DFT results

With DFT-PBE, we obtain for HfWMo2N4 (hafnium tungsten molybdenum nitride) [P2/m, No. 10] (P = 6 GPa) a DOS within ~0.2 eV of EF of 0.442 states/eV per atom. Calculations on SnWO5 (tin tungsten oxide) [Pmm2, No. 25] (P = 8 GPa) with DFT (r2SCAN) yield a theoretical bandgap energy of 0.39 eV. Calculations on hafnium germanate [P-4m2, No. 115] with DFT-PBE (remark: without LO-TO splitting) yield a highest phonon wavenumber at q = 0 (without LO–TO splitting) of 717 cm-1. With DFT-PBE, we obtain for thallium arsenic selenide [R3m, No. 160] ((10-10) plane strained biaxially by +1%) (remark: without LO-TO splitting) a highest phonon wavenumber at q = 0 (without LO–TO splitting) of 231 cm-1. With PET-MAD-S 1.6 (machine-learned potential), we obtain for LaYPt4Sn4 intermetallic [P4mm, No. 99] a cell volume per atom of 22.2 A^3/atom. With DFT-PBEsol, we obtain for K2TaNbO6 [P4/mmm] a calculated density of 5.864 g/cm³, a mean nearest-neighbour distance of 2.157 angstrom, an a-axis lattice constant of 3.988 angstrom and a lattice parameter c of 7.977 angstrom. Calculations on niobium monohydride [I4/mmm, No. 139] ((001) plane strained biaxially by +1.5%, remaining dimensions unchanged) with DFT-PBEsol yield a DOS within ~0.2 eV of EF of 0.516 states/eV per atom, an avg. Fermi velocity vF of 4.872 10⁵ m/s, an energy difference ΔE with respect to the unstrained lattice of 5.286 meV per atom and a ⟨σ∥⟩ (tension positive) of 6.085 GPa. With DFT-PBE, we obtain for GaAlBN3 [P3m1, No. 156] (P = 1.5 GPa) an a-axis lattice constant of 2.985 angstrom, a lattice parameter c of 14.64 angstrom, a calculated density of 4.396 g/cm³, a mean nearest-neighbour distance of 1.739 angstrom, a min. B–1NN distance of 1.513 angstrom and a maximum first-shell bond length around boron of 1.515 angstrom. With DFT-PBEsol, we obtain for Cd2HgSTe2 [Imm2, No. 44] (+0.8% uniaxial strain parallel to [001]) a cell volume per atom of 31.1 A^3/atom. With optB88-vdW, we obtain for Tl2Ga2SbBi3 [Pm, No. 6] (remark: doubtful: it relaxed to a cell whose proportions differ from the given one's by over 8%) a cell volume per atom of 31.8 A^3/atom. Calculations on Mg2TlGa intermetallic [F-43m, No. 216] with PBEsol+D3 (remark: doubtful: it includes the strain energy of another functional's geometry) yield an enthalpy of formation of -0.03 eV atom⁻¹. Calculations on dhcp aluminum (starting from the P63/mmc structure) with DFT-PBEsol yield a calculated density of 2.758 g/cm³, a mean nearest-neighbour distance of 2.834 angstrom, an a-axis lattice constant of 2.834 angstrom, a lattice parameter c of 9.343 angstrom and a shortest distance between aluminum and a neighbouring atom of 2.834 angstrom. As measured, Al (phase not stated) has a density of 2.7 g/cm³ (293 K, cubic). Calculations on SrCoC2O6 [C2/m] with PBE+U yield a magnetic moment per atom of 0.00 μ_B/atom. With DFT-PBEsol, we obtain for TaNb2C3 (tantalum niobium carbide) [Amm2, No. 38] an enthalpy of formation of -0.22 eV atom⁻¹. Calculations on Mo3ReS4Se4 [P3m1] (at 2 GPa) with PBE+D3(BJ) yield a cell volume per atom of 17.7 A^3/atom. Calculations on TaNbO5 (tantalum niobium oxide) [P21/m, No. 11] ((001) plane strained biaxially by -1.5%) with DFT-PBEsol (remark: doubtful) yield a harmonic mean of the directional hole effective masses of 2.065 m_e. With DFT-PBE, we obtain for Pb2HfSnO6 (lead hafnium tin oxide) [Pmm2, No. 25] (remark: doubtful: it includes the strain energy of another functional's geometry) an enthalpy of formation of -1.93 eV atom⁻¹. Calculations on ordered Ge0.25Si0.75O2 [Cmmm, No. 65] ((001) plane strained biaxially by +1.6%) with DFT-PBEsol yield a maximum first-shell bond length around oxygen of 1.935 angstrom and an out-of-plane strain ε⊥ for the (001) orientation of -0.820 %. With DFT (LDA), we obtain for ordered OsGe0.25Si0.75 [R3, No. 146] ((11-20) plane strained biaxially by +1.5%) (remark: doubtful) a harmonic mean of the directional hole effective masses of 0.889 m_e. Calculations on wurtzite magnesium telluride [P63mc, No. 186] with PET-MAD-S 1.6 (machine-learned potential) yield a cell volume per atom of 33.8 A^3/atom. In experiments on it, the volume is 33.00 Å³/atom (diffraction). Calculations on cubic boron phosphide ((001) plane strained biaxially by +1.5%) with GW (G₀W₀@PBE) yield a theoretical bandgap energy of 1.62 eV. As measured, unstrained BP (zincblende, F-43m) has a band gap of 2.1 eV (300 K). Calculations on ordered Sn0.125Si0.875C [P3m1, No. 156] with PW91 yield an effective mass of electrons of 0.39 m_e. Calculations on a 2D form of gold(I) chloride (biaxially strained in plane by -0.5%) with SCAN yield a theoretical smallest direct gap of 2.519 eV. Calculations on lutetium niobate [P-4m2, No. 115] with WC (remark: doubtful) yield an effective mass of electrons of 0.59 m_e.